alpha-quartz SiO2 (P3221), (0001) surface, 9.1 Å film / WC (remark: doubtful: it includes the strain energy of another functional's geometry) / surface energy per unit area: 2.4 J/m^2; vs measured: SiO2 (quartz, P3121): mean surface energy 0.78 J/m² (powder)
Al3GaP3As (R3m, #160), (11-20) surface, 3.9 Å film / PBEsol / calculated band-gap energy: 2.0 eV
Bi2Te2S (R3m), sheet, 3 layers / MACE-MPA-0+D3(BJ) (machine-learned potential) / energy of cleavage: 0.4 J/m^2
WAsBr (Pm, #6), two-dimensional crystal, 1 layer / rev-vdW-DF2 / energy of cleavage: 0.7 J/m^2
alumotantite (aluminium tantalate), (0 1 0) surface, 5.6 Å film / HSE06@PBE / VBM depth below vacuum: 8.8 eV
Al3Pt2, (10-10) surface slab, about 11 Å thick, with Ga for the outermost Al / PBEsol / mean nearest-neighbour (NN) spacing: 2.480 Å / vertical distance between the top and bottom atoms: 9.631 Å / shortest interatomic distance between a substituted site and the remainder of the film: 2.481 Å
CrGe2SeS2 (Immm) / r2SCAN / mean separation ⟨d⟩ between sulfur and its 6 closest neighbors: 2.669 Å
wurtzite magnesium telluride (P6_3mc, #186), (11-20) surface, 6.9 Å film / PBE / VBM depth below vacuum: 5.8 eV
GaCa4LiAs4 (Cm, #8), (0 1 0) surface, 6.4 Å film / PBE / surface energy per unit area: 0.8 J/m^2
TaNO (C2/m, #12) / vdW-DF-cx / mean atomic volume: 13 Å3/atom; vs measured: volume 13.51 Å³/atom (diffraction)
SiGeS2Se2 (P1, #1) / PBEsol (remark: doubtful: it includes the strain energy of another functional's geometry) / formation energy: -0.4 eV per atom
SnSi5Ge6 (P3m1, #156), neutral O interstitial (O_i), 36-atom cell / rSCAN / calculated E_gap (HOMO-LUMO): 0.000 eV
Ti2ZrHfO8 (P2, #3) / PET-OMat-S (machine-learned potential) / alloy formation enthalpy from the P2/c parent compounds ZrTiO4 and HfTiO4: 0.119 meV per atom
SnZrS4 (P2/m, #10) / PBE+D3(BJ) / lattice parameter a: 5.714 Å / unit cell dimension b: 3.639 Å / c-axis length: 6.399 Å / mass density: 4.223 g cm⁻³ / mean nearest-neighbour (NN) spacing: 2.554 Å / conventional unit-cell parameter β: 91.98 degrees
Ta (Im-3m), (111) surface, 12.5 Å film / PBE / E_vac − EF: 3.8 eV; vs measured: work function 4 eV (bcc, single crystal, (111) face, thermionic emission)
1T-TiSe2 (P-3m1), sheet, 2 layers / PBE+D3(BJ) / mean nearest-neighbour (NN) spacing: 2.544 Å / vertical distance between the top and bottom atoms: 9.079 Å / average interlayer distance d: 5.939 Å